At the HSE06@PBE level, a 2D form of In2SeS (both in-plane lattice constants changed by +1%) shows a computed smallest valence-to-conduction band gap at the same k-point of 2.167 eV.
At the LDA level, a sheet of LaI2 shows a formation enthalpy of -1.80 eV/atom.
At the EAM (force field) level, eta2-AlCu (space group C2/m) (+2.4% biaxial strain in the (100) plane, other dimensions held) shows an energy difference ΔE with respect to the unstrained lattice of 16.31 meV per atom and an average in-plane stress (tensile positive) of 7.226 GPa.
According to GGA-PBE, MgCo6Ge3Si3 (space group P-6m2, hexagonal) (-1.2% biaxial strain parallel to (0001)) has a N(E) within ~0.4 eV of E_F of 0.539 states/eV per atom, an energy difference ΔE with respect to the unstrained lattice of 4.533 meV per atom and an average in-plane stress (tensile positive) of -4.582 GPa.
According to LDA, CsCl-type FeAl has a formation enthalpy of -0.45 eV/atom. Experiment gives it a formation enthalpy of -51.1 kJ/mol, or -0.265 eV/atom (298 K).
According to PET-MAD-S 1.6+D3(BJ) (machine-learned potential), Bi5SbTe6 (space group P3m1, trigonal) has an elastic modulus C44 of 22.26 GPa and a Poisson's ratio ν_H in the Hill approximation of 0.278.
At the Tersoff (force field) level, SiGe (space group P3m1, trigonal) (+1.6% biaxial strain parallel to (0001)) (remark: without LO-TO splitting) shows a highest Γ-point phonon frequency of 496 cm^-1. Measurements on Si0.5Ge0.5 (diamond-type random alloy, Fd-3m) find a highest zone-centre phonon of 490 cm⁻¹ (film, 300 K, Raman scattering).
According to LDA, Si3Ge2Sn (space group P3m1) has a softest optical mode frequency at q = 0 (negative if unstable) of 39.71 cm^-1.
At the mBJ level, TlSe-type TlInS2 (space group I4/mcm, tetragonal) ([001]–[100] shear strain: +4.5%) shows a computed band gap of 1.73 eV. In the lab, unstrained TlInS2 (C2/c) shows a band gap of 2.2 eV (indirect).
At the rVV10 level, the manganese iodide MnI2 (space group C2/m, monoclinic) shows a mass per unit volume of 5.096 g/cm³, a nearest-neighbor distance averaged over all atoms of 2.910 Å, a length of lattice vector a of 7.194 Å, a lattice parameter b of 4.134 Å, a lattice parameter c of 7.186 Å and a β (conventional cell) of 109.7 degrees. Measurements on MnI2 (P-3m1) find a density of 5 g/cm³ (given as specific gravity).
According to rev-vdW-DF2, CdPbSSe (space group R3m) (-2% biaxial strain in the (10-10) plane) has an energy difference ΔE with respect to the unstrained lattice of 5.749 meV per atom and an average in-plane stress (tensile positive) of -1.840 GPa.
At the GGA-PBE level, the barium lead tin oxide Ba2PbSnO6 (space group P4/mmm, tetragonal) shows a mass per unit volume of 7.403 g/cm³, a nearest-neighbor distance averaged over all atoms of 2.286 Å, a length of lattice vector a of 6.046 Å, a lattice parameter c of 4.274 Å and a mean distance between the lead site and the 6 closest atoms of 2.175 Å.
According to GGA-PBEsol, the magnesium cadmium zinc oxide Mg2CdZnO4 (space group P4/mmm, tetragonal) has a bulk elastic modulus of 160 GPa.
At the PET-OMAD-S+D3(BJ) (machine-learned potential) level, TiSiC2 (space group P3m1) shows an elastic modulus C44 of 41.20 GPa, a Poisson's ratio ν_H in the Hill approximation of 0.326, an isotropic aggregate V_P of 8.839 km s⁻¹, an aggregate shear-wave velocity V_S of 4.487 km s⁻¹ and a Debye temperature from elastic constants of 665.8 K.
At the TPSS level, the strontium vanadium arsenide SrVAs2 (space group I4/mmm, tetragonal) (remark: doubtful: it includes the strain energy of another functional's geometry) shows a formation enthalpy of -0.72 eV/atom.
According to PET-OMat-S (machine-learned potential), the lanthanum iron aluminum oxide La2FeAlO6 (space group P4/mmm, tetragonal) (at 10 GPa) has a volume of 10.7 Å3/atom.
At the GGA-PBE level, YScSi2O7 (space group C2, monoclinic) (+0.5% biaxial strain parallel to (001)) shows a length of lattice vector a of 6.784 Å, a lattice parameter b of 8.820 Å, a lattice parameter c of 4.713 Å, a mass per unit volume of 3.637 g/cm³, a nearest-neighbor distance averaged over all atoms of 1.742 Å and a minimum first-shell distance around Sc of 2.131 Å.
At the GGA-PBEsol level, Zn2HfGeO6 (space group R3) shows a softest optical mode frequency at q = 0 (negative if unstable) of 79.83 cm^-1.
At the GGA-PBEsol level, SrRuO3 (space group Imma) (at 5 GPa) shows a magnetic moment per atom of 0.34 μB/atom. As measured, SrRuO3 (orthorhombic) at ambient pressure has a saturation moment per atom of 0.28 μB (low temperature).
According to GGA-PBE, the strontium hafnium bismuth antimonide SrHfBi2Sb4 (space group P4/mmm, tetragonal) ((001) in-plane biaxial strain of +3%, no out-of-plane cell relaxation) (remark: doubtful) has a DOS at the Fermi level of 0.554 states/eV per atom.
At the B3LYP level, the calcium chloride CaCl2 (space group P42/mnm, tetragonal) (at 6 GPa) shows a computed band gap of 7.23 eV. In experiments on CaCl2 (Pnnm) at ambient pressure, the band gap is 10.5 eV (single crystal, XPS and quantum yield).
According to PET-OMAD-S (machine-learned potential), the copper tin sulfide Cu2SnS3 (space group Cm, monoclinic) (ordered Cm structure) has a formation enthalpy of -0.31 eV/atom. As measured, Cu2SnS3 (Cc) has a formation enthalpy of -264 kJ/mol (from its formation enthalpy from sulphides).
At the PW91 level, the titanium palladium germanide TiPdGe (space group P-62m, hexagonal) shows a computed band gap of 0.00 eV.
At the GGA-PBEsol level, rock-salt SnSb (ε_[001] = -0.5%, uniaxial) (remark: without LO-TO splitting) shows a highest Γ-point phonon frequency of 96 cm^-1.